First-principles data

According to PET-MAD-S 1.6 (machine-learned potential), Mg2Cd2STe3 in #156 has a heat of formation of -0.9 eV per atom.

According to MACE-MPA-0 (machine-learned potential), SrSnHgO2I2 in Cm has a modulus of rigidity (Hill average) of 11.86 GPa, a Young's modulus E in the Hill approximation of 31.14 GPa, a Poisson's ratio (Voigt–Reuss–Hill average) of 0.313, a polycrystalline P-wave velocity of 2.677 km/s, a polycrystalline shear wave velocity of 1.397 km/s and a Debye temperature from elastic wave velocities of 155.0 K.

According to DFT-PBEsol, antiperovskite SnY3C has a N(E) within ~0.2 eV of E_F of 0.426 states/eV per atom, a modulus of rigidity (Hill average) of 67.49 GPa, a Young's modulus E in the Hill approximation of 161.4 GPa, an elastic stiffness c11 of 195.9 GPa, an elastic stiffness c12 of 34.81 GPa and an elastic stiffness c44 of 59.96 GPa.

At the DFT-PBEsol level, beta-Sn in #141 (ε_biax = +0.8% in the (100) plane) shows a N(E) within ~0.2 eV of E_F of 0.470 states/eV per atom, an average v_F of 12.69 10⁵ m/s, an energy relative to the unstrained structure of 0.447 meV/atom and an average in-plane stress (tensile positive) of 0.358 GPa.

At the vdW-DF3-opt2 level, NiNbTi in #107 shows a cell volume per atom of 15 Å3/atom.

According to PET-OMat-S (machine-learned potential), AlCuYCa in #216 has a minimum optical phonon frequency ω_min at the Γ point (imaginary modes negative) of 77.26 cm-1.

According to BEEF-vdW, Al4Pt4VTa3 in #215 has a cell volume per atom of 18 Å3/atom.

According to DFT-PBEsol, Pd2Ta in #71 (ε_biax = +2.4% in the (001) plane) has an average v_F of 5.018 10⁵ m/s, an energy relative to the unstrained structure of 21.04 meV/atom and an average in-plane stress (tensile positive) of 8.950 GPa.

Experiment gives CuLaOTe (P4/nmm) a band gap of 2.4 eV (powder, optical measurement). At the hybrid DFT (HSE06) level, CuLaOTe in #129 shows a calculated min. direct gap of 2.245 eV.

According to hybrid DFT (HSE06), NiRh3Ca2 in #166 (uniaxially strained by -2% along [1-100]) has a calculated energy band gap of 0.0 eV.

At the hybrid DFT (HSE06) level, MnBeZn2O4 in I-42m shows a cell volume per atom of 11 Å3/atom.

At the DFT-PBEsol level, PtZrGeSi in #31 shows a N(E) within ~0.2 eV of E_F of 0.278 states/eV per atom.

At the DFT (LDA) level, Ag3ZrSc2 in #123 shows a cell volume per atom of 19 Å3/atom.

According to DFT-PBEsol, AlPt3 in #221 (uniaxially strained by -0.75% along [111]) has a cell volume per atom of 14 Å3/atom.

At the LDA (VWN) level, Zr2Si in #140 shows a N(E) within ~0.2 eV of E_F of 0.518 states/eV per atom.

According to DFT (r2SCAN), CdCu2SiS4 in #31 (uniaxially strained by +0.75% along [010]) has a minimum optical phonon frequency ω_min at the Γ point (imaginary modes negative) of 51.93 cm-1, a one-third of the trace of the high-frequency dielectric tensor of 6.719 and a n_avg (long-wavelength limit, mean over directions) of 2.592.

At the DFT-PBEsol level, Fe2Al in I4/mcm shows a net magnetization of 1.4 μ_B/atom.

At the r²SCAN+SOC level, Au3GeBi2 in #139 shows a N(E) within ~0.2 eV of E_F of 0.444 states/eV per atom.

According to DFT (r2SCAN), Pt2TiSc in #123 has a calculated density of 11.91 g/cc, an average nearest-neighbor distance of 2.743 angstrom, a lattice constant a of 3.104 angstrom, a unit cell dimension c of 6.987 angstrom and an average of the 13 shortest interatomic distances from the Pt site of 2.920 angstrom.

At the DFT-PBEsol level, Sc2Au2SeS3 in #8 shows a heat of formation of -1.0 eV per atom.

At the hybrid DFT (HSE06) level, GaIn4As5 in #44 shows a CBM effective mass of 0.03 m_e.

At the hybrid DFT (HSE06) level, ScO2 in #12 (uniaxially strained by -1.5% along [100]) shows a cell volume per atom of 10 Å3/atom.

At the DFT (r2SCAN) level, AlCu4Zr in #216 shows a cell volume per atom of 14 Å3/atom.

According to HSE03, Co2MnMg in #123 (remark: doubtful: it relaxed to a cell whose proportions differ from the given one's by over 8%) has a net magnetization of 1.9 μ_B/atom.

According to TASK, ZnBeSe2 in #156 (uniaxially strained by -1.5% along [0001]) has a calculated energy band gap of 4.0 eV.

At the HSE03 level, InCu4Ca in #216 (uniaxially strained by -1.5% along [001]) shows a calculated energy band gap of 0.0 eV.

At the DFT (r2SCAN) level, GaAlPAs in R3m (-2% uniaxial strain along [0001]) shows a minimum optical phonon frequency ω_min at the Γ point (imaginary modes negative) of 76.71 cm-1.

At the MS2 level, Sn2Cs2PSb in #156 shows a CBM effective mass of 0.43 m_e.

At the hybrid DFT (HSE06) level, Mg2Zn3S4Te in R3m (-0.75% biaxial strain in the (0001) plane) shows a cell volume per atom of 23 Å3/atom.

According to hybrid DFT (HSE06), GaAg2SrGe in #44 has a cell volume per atom of 22 Å3/atom.

According to PET-OMat-S (machine-learned potential), RhCoNb10 in #12 (remark: without LO-TO splitting) has a highest Γ-point phonon frequency of 239 cm-1.

According to PBEsol+D3(BJ), BiAuBa2 in #225 has a minimum optical phonon frequency ω_min at the Γ point (imaginary modes negative) of 42.09 cm-1.